Computed values

BaCuKMn2S4 (space group #67); r²SCAN; highest magnetic moment on any atom 3.99 μB; magnetization 0.00 T; FM stabilisation energy against the most favourable competing order -148 meV per magnetic atom
O6OsV2 (space group #4); r²SCAN; magnetic moment 0.0 μB per atom
CrO6Y3 (space group #146); r2SCAN+U; volume per atom 13 Å³ per atom
Br6CuK2Mn (space group #14); r2SCAN+U+rVV10; magnetic moment 0.4 μB per atom
AcGeMn (space group #109); r²SCAN; volume per atom 26 Å³ per atom
As2Si4Sr (space group #65); HSE06; calculated VBM–CBM gap 0.0 eV
AuHg2O4Tl (space group #2); rev-vdW-DF2; volume per atom 17 Å³ per atom
FeMgO10Ti4 (space group #38); r2SCAN+U; ΔE_f -3.1 eV atom⁻¹
Mn2Si2O7 (space group Cm); r2SCAN+U+rVV10; volumetric mass density 3.83 g/cc
BCd2K2P3 (space group #63); r²SCAN; volume per atom 27 Å³ per atom
BaMg (space group #221); r²SCAN; magnetic moment 0.0 μB per atom
Os3Pd3W2 (space group #187); r²SCAN; ΔE_f 0.0 eV atom⁻¹
Cs2CuHg2O4 (space group #2); r2SCAN+rVV10; ΔE_f -0.9 eV atom⁻¹
IrLaO3 (space group #63); r²SCAN; volumetric mass density 10.05 g/cc; energy above the lowest-energy combination of other phases 93 meV atom⁻¹; E_coh 6.12 eV atom⁻¹
Cs2KYBr6 (space group P21/c); r2SCAN+rVV10; volume per atom 37 Å³ per atom
Cl3Cs2Tl (space group #164); HSE06; calculated minimum direct band gap 5.14 eV
GdTl4SbTe2 (space group I4/mcm); r²SCAN; volume per atom 32 Å³ per atom
CrGeLiMn (space group #216); r²SCAN; volume per atom 14 Å³ per atom
BaRh6As4 (space group I4/mmm); the RPA on formation and cohesion (on PBEsol's orbitals); atomisation energy per atom within the random phase approximation (RPA) 4.77 eV atom⁻¹
PbNi3O6 (space group Cmcm); r2SCAN+rVV10; magnetic moment 0.0 μB per atom
O3PbZr (space group #62); r²SCAN; volume per atom 15 Å³ per atom; vs experiment: O3PbZr (Pbam): volume = 14.27 Å³/atom (100 K, diffraction)
BaCuN (space group #131); r²SCAN; ΔE_f -0.4 eV atom⁻¹
O4Rb2TlV (space group #44); r²SCAN; volumetric mass density 5.01 g/cc; energy above the lowest-energy combination of other phases -20 meV atom⁻¹; E_coh 4.59 eV atom⁻¹
AcO3Ti (space group #166); r2SCAN+U; magnetic moment 0.0 μB per atom
Mg5Tl (space group #8); r²SCAN; volumetric mass density 3.89 g/cc; energy above the lowest-energy combination of other phases 34 meV atom⁻¹; E_coh 1.77 eV atom⁻¹; electronic DOS g(E_F) 0.37 per eV per atom
Br3NiRb (space group #194); PBE; volume per atom 30 Å³ per atom; vs experiment: volume = 28.40 Å³/atom (diffraction)
Mo2Na5O10Sc3 (space group #12); r²SCAN; ΔE_f -2.6 eV atom⁻¹
Pb2Y (space group #63); r²SCAN; volumetric mass density 9.77 g/cc; energy above the lowest-energy combination of other phases -11 meV atom⁻¹; E_coh 3.76 eV atom⁻¹; electronic DOS g(E_F) 0.45 per eV per atom
high-temperature O5V3 (space group #15); r2SCAN+U; highest magnetic moment on any atom 1.39 μB; magnetization 0.71 T; magnitude of the spin polarisation P at the Fermi energy 100 %; FM stabilisation energy against the most favourable competing order 23 meV per magnetic atom; vs experiment: O5V3 (P2/c): ordered moment = 1.28 μB (for V, 1.5 K, neutron powder diffraction)
BCs4I3Se2 (space group #123); r²SCAN; ΔE_f -1.3 eV atom⁻¹
B6NbSc2 (space group #191); r²SCAN; volume per atom 10 Å³ per atom
Na6Se7Sn2 (space group #15); r2SCAN+rVV10; ΔE_f -1.0 eV atom⁻¹